DFT results

2H-AuAlO2 by SevenNet-0 (machine-learned potential) (remark: without LO-TO splitting) => maximum zone-center phonon frequency (no LO-TO splitting) 669 cm-1
CaCdO2 (space group P4/mmm), +1.2% biaxial strain in the (001) plane by LDA (remark: without LO-TO splitting) => maximum zone-center phonon frequency (no LO-TO splitting) 430 cm-1
Ga2AlAs2Sb (space group No. 44), uniaxial [100] strain of -2.25% by PBEsol (remark: without LO-TO splitting) => maximum zone-center phonon frequency (no LO-TO splitting) 362 cm-1
Mg2ZrSnO6 (space group No. 123) by MACE-MPA-0 (machine-learned potential) (remark: without LO-TO splitting) => maximum zone-center phonon frequency (no LO-TO splitting) 850 cm-1
1T-SnSe2 (space group P-3m1), -1.5% uniaxial strain along [1-100] by PBE+D3(BJ) (remark: without LO-TO splitting) => maximum zone-center phonon frequency (no LO-TO splitting) 244 cm-1
B2 ScAl (space group No. 221) by PBE (remark: without LO-TO splitting) => maximum zone-center phonon frequency (no LO-TO splitting) 279 cm-1
elpasolite-type Cs2AgInF6 by PBE (remark: without LO-TO splitting) => maximum zone-center phonon frequency (no LO-TO splitting) 453 cm-1
rhombohedral KNbO3 (space group R3m) by PET-MAD-S 1.6 (machine-learned potential) (remark: without LO-TO splitting) => maximum zone-center phonon frequency (no LO-TO splitting) 569 cm-1 [experimental value: highest zone-centre phonon 600 cm⁻¹ (A1(TO) frequency)]
LuGa2AlO6 (space group R3) by PBEsol (remark: without LO-TO splitting) => maximum zone-center phonon frequency (no LO-TO splitting) 666 cm-1
CuAu-ordered GaInSb2, at 1.5 GPa by r2SCAN+rVV10 (remark: without LO-TO splitting) => maximum zone-center phonon frequency (no LO-TO splitting) 216 cm-1
ZrSnS4, sheet by r²SCAN (remark: without LO-TO splitting) => maximum zone-center phonon frequency (no LO-TO splitting) 353 cm-1
CaCdF4 (space group No. 123), ε_biax = -1.6% in the (100) plane by PET-OMAD-S+D3(BJ) (machine-learned potential) (remark: without LO-TO splitting) => maximum zone-center phonon frequency (no LO-TO splitting) 408 cm-1